Calculated properties

According to RPBE, TiV3C (Pnma, #62) (compare: elements) has a volume in RPBE of 12.43 Å³ per atom and a formation energy in RPBE of -0.253 eV per atom.
At the RPBE level, CaRhSb (Pnma, #62) (compare: mixture) shows a volume in RPBE of 22.73 Å³ per atom and a formation energy in RPBE of -0.773 eV per atom.
According to RPBE, CaNb3O6 (Immm, #71) (compare: elements) has a volume in RPBE of 12.73 Å³ per atom, a formation energy in RPBE of -2.441 eV per atom and a largest moment on an atom in RPBE of 0.15 μB.
According to RPBE, LaCoSb2 (P4/nmm) (compare: mixture) has a volume in RPBE of 25.31 Å³ per atom, a formation energy in RPBE of -0.646 eV per atom and a largest moment on an atom in RPBE of 1.06 μB.
According to RPBE, Fe2P-type Pt2Ge (P-62m, #189) (compare: structure) has a volume in RPBE of 16.16 Å³ per atom and a formation energy in RPBE of -0.339 eV per atom.
According to RPBE, V5Al2C3 (R-3m) (compare: mixture) has a volume in RPBE of 11.63 Å³ per atom and a formation energy in RPBE of -0.504 eV per atom.
According to RPBE, Al2Hf5N3 (R-3m, #166) (compare: mixture) has a volume in RPBE of 15.29 Å³ per atom and a formation energy in RPBE of -1.053 eV per atom.
According to RPBE, Al5C3N (P63mc, #186) (compare: mixture) has a volume in RPBE of 11.71 Å³ per atom and a formation energy in RPBE of -0.273 eV per atom. In experiments on it, the volume is 11.22 Å³/atom (diffraction).
According to RPBE, Zr4CuP (P4/mcc) (compare: mixture) has a volume in RPBE of 19.34 Å³ per atom and a formation energy in RPBE of -0.560 eV per atom.
According to RPBE, CaTaN2 (R-3m) (compare: mixture) has a volume in RPBE of 12.42 Å³ per atom and a formation energy in RPBE of -1.028 eV per atom. As measured, it has a formation enthalpy of -643.7 kJ/mol (powder, high-temperature oxide melt drop solution calorimetry).
At the RPBE level, PoO2 (Fm-3m) (compare: elements) shows a volume in RPBE of 14.23 Å³ per atom and a formation energy in RPBE of -0.773 eV per atom. As measured, it has a volume of 15.33 Å³/atom (diffraction) and a formation enthalpy of -60 kcal/mol (298 K).
At the RPBE level, FeCuAl (P4/nmm, #129) (compare: mixture) shows a volume in RPBE of 12.86 Å³ per atom, a formation energy in RPBE of -0.213 eV per atom and a largest moment on an atom in RPBE of 2.18 μB.
At the RPBE level, hexagonal HfB2 (compare: elements) shows a volume in RPBE of 10.13 Å³ per atom and a formation energy in RPBE of -0.980 eV per atom. Experimentally, HfB2 (P6/mmm) has a volume of 9.90 Å³/atom (diffraction) and a formation enthalpy of -80 kcal/mol (298 K).
According to RPBE, La5Sb3 (P63/mcm) (compare: mixture) has a volume in RPBE of 33.97 Å³ per atom, a formation energy in RPBE of -0.999 eV per atom and a largest moment on an atom in RPBE of 0.00 μB. Experimentally, it has a formation enthalpy of -853.7 kJ/mol (300 K, direct-reaction isoperibol calorimetry).
According to RPBE, Nd4Mg3Co2 (P2/m, #10) (compare: elements) (remark: 4f levels left out) has a volume in RPBE of 26.67 Å³ per atom and a formation energy in RPBE of -0.101 eV per atom.
According to RPBE, Cd2Ge2SbP3 (C2, #5) (compare: mixture) has a volume in RPBE of 26.06 Å³ per atom and a formation energy in RPBE of -0.062 eV per atom.